cubic ordered Mg0.25Zn0.75O (space group Pm-3m, no. 221); r2SCAN; computed largest spacing between adjacent energy levels near the Fermi level 1.835 eV; computed gap between the highest occupied and lowest unoccupied levels 1.835 eV [measured: Mg0.25Zn0.75O (alloy, wurtzite, P63mc): band gap = 3.8 eV (film, 300 K, optical absorption)]
hexagonal dihafnium sulfide (10-10) surface (space group P6_3/mmc, no. 194), 11.7-Å-thick slab; SevenNet-0 (machine-learned potential); surface energy γ 1.5 J/m²
PtPdSi2 (space group Pmn21); SevenNet-0 (machine-learned potential) (remark: without LO-TO splitting); highest optical phonon frequency at Γ 326 cm-1
monoclinic Hf3Ta3BC5 (space group Cm, no. 8); PBEsol; unit-cell parameter a 13.98 Å; unit-cell edge length b 3.204 Å; cell length c 6.433 Å; cell angle beta (conventional cell) 103.3 °